DFT results

formula	symmetry	system	theory	volume [Å^3/atom]	experiment
Ti2Ge5C7	R3m	+1.2% biaxial strain in the (0001) plane	r²SCAN	13	-
ordered YHf0.5Ti0.5NO2	C2	-	r2SCANh+SOC	12	-
ordered TlGaS1.5Te0.5	P3m1	at 1 GPa	r2SCAN+D3(BJ)	26	-
L11 PtPd	R-3m	-	r2SCAN+rVV10	15	-
PbSnSeTe	Pmm2	-	PBEsol	31	-
GaBP2	P3m1	-	r²SCAN	16	-
AgZnSb	P4/nmm	-	PET-OMat-S (machine-learned potential)	21	-
CdAlBiTe	R3m	-	PBEsol	33	-
Sn2Si7C	R3m	-	HSE06	21	-
Al2BaSiSe6	P1	(010) in-plane biaxial strain of +1.2%	MACE-MPA-0 (machine-learned potential)	28	-
ScY3O	Pm-3m	-	PBEsol	22	-
CdMg2Se2Te	Cmc2_1	uniaxial strain ε = -2% along [100]	r²SCAN	29	-
ordered RbAl0.75Ga0.25Si0.5Ge0.5	Imm2	-	PET-MAD-S 1.6 (machine-learned potential)	30	-
V3P	Pm-3n	-	HSE06	12	-
YC3O6H3	R3m	-	vdW-DF-cx	9	-
AlBN2	Pmn2_1	-	SCAN+rVV10	8	-
BaCuAlSi2	I-4m2	-	MS-B86bl	20	-
InZnRh2	P4/mmm	(110) in-plane biaxial strain of +1%	PET-OMat-S (machine-learned potential)	16	-
HfAl2Si	I4/mmm	-	r²SCAN	16	-
AlGa2Ni2	P-3m1	(0001) in-plane biaxial strain of -0.5%	HSE06	13	-
CsZnSb	P-6m2	-	PET-MAD-S 1.6 (machine-learned potential)	36	-
ordered Cd0.25Hg0.75S0.75Te0.25	Pmn2_1	-	Stillinger-Weber (force field)	27	-
CaHOF	R3m	-	optB88-vdW	14	-
Ag2PdNiO4	P2/m	-	r²SCAN	13	-
LiLa2CuO2S2	P-4m2	+1.6% biaxial strain in the (100) plane	SevenNet-0 (machine-learned potential)	18	-
W3Al2V	P4/mmm	-	PBEsol	15	-
IrCsS2	P-3m1	-	PET-MAD-S 1.6 (machine-learned potential)	23	-
AgAlCOCl4	P-1	-	LDA	22	-
ZnCd2S3	P3m1	-	CHGNet 0.3.0 (machine-learned potential)	24	-
InCdRbCl6	P312	-	r2SCAN+D3(BJ)-ATM	31	-
stannite SnHgCu2S4	-	-	r2SCAN+SOC	21	-
strontium stannate	R-3	-	optB88-vdW	15	SrSnO3 (Pnma): volume = 13.13 Å³/atom (diffraction)